indium monoselenide [I4/mmm] by r²SCAN → volumetric mass density 6.43 g/cm³, energy relative to competing phases 76 meV/atom, E$_{coh}$ 3.07 eV/atom, density of states at the Fermi level 0.04 per eV per atom [experiment: InSe (phase not stated): density = 5.55 g/cm³]
CoAl$_{2}$Se$_{4}$ [I$\bar{4}$] by r2SCAN+rVV10 → volumetric mass density 4.32 g/cm³, energy relative to competing phases -3 meV/atom, E$_{coh}$ 4.13 eV/atom
Mn$_{4}$ZnGa(10$\bar{1}$1) [P3m1] by r²SCAN → surface formation energy 1.6 J/m2
rock-salt sodium fluoride by r2SCAN0 → theoretical smallest direct gap 10.04 eV, volumetric mass density 2.93 g/cm³, energy relative to competing phases -662 meV/atom [experiment: band gap = 11.6 eV (NaCl structure), density = 2.79 g/cm³ (cubic, single crystal, 298 K)]
ZnGa$_{2}$As$_{2}$ [Pmm2] by r2SCAN+rVV10 → atomic volume 21 A^3/atom
Fe$_{2}$VO$_{5}$ [P2$_{1}$/c] by r2SCAN+U → volumetric mass density 4.11 g/cm³, energy relative to competing phases 52 meV/atom
RuWO6 [P2/m] by r2SCAN+rVV10 → volumetric mass density 6.61 g/cm³, energy relative to competing phases 153 meV/atom, E$_{coh}$ 5.51 eV/atom, density of states at the Fermi level 0.29 per eV per atom
Fe3Ni24AlSi4 [Pm-3m] by r²SCAN → net magnetization 0.6 μ_B/atom
AgRuO(PO4) [P212121] by r2SCAN+rVV10 → atomic volume 12 A^3/atom
MnCoAl$_{2}$ [Imma] by r²SCAN → volumetric mass density 5.46 g/cm³, E$_{coh}$ 4.15 eV/atom, density of states at the Fermi level 0.312 per eV per atom
Mg$_{2}$VO$_{4}$ [P4$_{1}$22] by r²SCAN → atomic volume 10 A^3/atom
manganese monoxide [R$\bar{3}$m] by HSE → largest site-resolved magnetic moment 4.24 μ_B, μ$_{0M}$ 0.00 T, energy of the lowest non-ferromagnetic order relative to the ferromagnetic state -109 meV per magnetic atom [experiment: MnO (Fm-3m): ordered moment = 4.79 μB (for Mn)]
FePO4 [I-4] by r2SCAN+U → volumetric mass density 2.51 g/cm³, energy relative to competing phases 28 meV/atom [experiment: FePO4 (phase not stated): density = 3.04 g/cm³]
SrLaCuMnO$_{6}$ [R3] by r2SCAN+U → net magnetization 0.0 μ_B/atom
BaZn$_{4}$O$_{5}$ [Pmn2$_{1}$] by r²SCAN → atomic volume 13 A^3/atom
BiInWSe$_{5}$ [C2/m] by r2SCAN+rVV10 → volumetric mass density 6.12 g/cm³, energy relative to competing phases 361 meV/atom, E$_{coh}$ 3.60 eV/atom
Ir$_{5}$Bi [P4/nmm] by r²SCAN → volumetric mass density 19.50 g/cm³, energy relative to competing phases 327 meV/atom, E$_{coh}$ 6.00 eV/atom, density of states at the Fermi level 0.93 per eV per atom
Mg2Cr2S5 [C2/m] by r2SCAN+rVV10 → volumetric mass density 3.24 g/cm³, energy relative to competing phases 54 meV/atom, E$_{coh}$ 4.24 eV/atom
KBaSr$_{4}$Ti$_{4}$V$_{2}$N$_{12}$ [P4mm] by r²SCAN → atomic volume 15 A^3/atom
Ti$_{10}$FeSb$_{5}$ [I422] by r²SCAN → stabilisation energy of spiral magnetic order with respect to the lowest-energy collinear order 0.0 meV per magnetic atom, deviation from collinearity of the nearest mutually rotated spins in the spin spiral 0.00 °, spin rotation per unit length along the spiral propagation direction 0 ° per nm
CsCe(CO3)2 [C2/c] by HSE → theoretical VBM–CBM gap 4.5 eV
Cu$_{5}$O$_{4}$F [P1] by r2SCAN+rVV10 → volumetric mass density 6.16 g/cm³, energy relative to competing phases 34 meV/atom, E$_{coh}$ 4.18 eV/atom
IrO(NO$_{3}$)$_{2}$ [C2/c] by r2SCAN+rVV10 → theoretical VBM–CBM gap 0.3 eV
alpha-PbO2-type germanium oxide by HSE → theoretical smallest direct gap 4.07 eV, volumetric mass density 6.37 g/cm³, energy relative to competing phases 39 meV/atom [experiment: GeO2 (phase not stated): density = 4.228 g/cm³ (298 K); GeO2 (rutile, P42/mnm): band gap = 4.68 eV (10 K, optical absorption)]
MgBeTe$_{2}$ [P3m1] by r2SCAN+rVV10 → volumetric mass density 4.94 g/cm³, energy relative to competing phases 41 meV/atom, E$_{coh}$ 3.38 eV/atom, density of states at the Fermi level 0.04 per eV per atom
Ca$_{2}$MgS$_{3}$(101) [Pnma] by r²SCAN → E$_{vac}$ − E$_{VBM}$ 4.9 eV
orthorhombic niobyl phosphate by r²SCAN → compression modulus 150 GPa
rhombohedral lanthanum orthoferrite by r2SCAN+U → net magnetization 0.0 μ_B/atom [experiment: LaFeO3 (orthorhombic perovskite, Pnma): saturation moment per atom = 0.0088 μB (single crystal, in a saturating field, weak ferromagnetic moment of canted antiferromagnet, bulk)]
Mn$_{2}$Ti$_{3}$N$_{5}$ [I4/mmm] by r²SCAN → volumetric mass density 5.71 g/cm³, E$_{coh}$ 5.84 eV/atom, density of states at the Fermi level 0.377 per eV per atom
HfNi$_{4}$As$_{4}$ [P2$_{1}$/m] by r2SCAN+rVV10 → atomic volume 14 A^3/atom
RuCrO₄ [I4₁md] by HSE → E$_{f}$ -1.5 eV/atom
half-Heusler MgNiBi [F$\bar{4}$3m] by ab initio molecular dynamics (r2SCAN, at a learned potential's melting point) (remark: with its light atoms made heavier) → atom-averaged self-diffusivity of the melt at the predicted melting point from first-principles molecular dynamics 1.0 10⁻⁵ cm²/s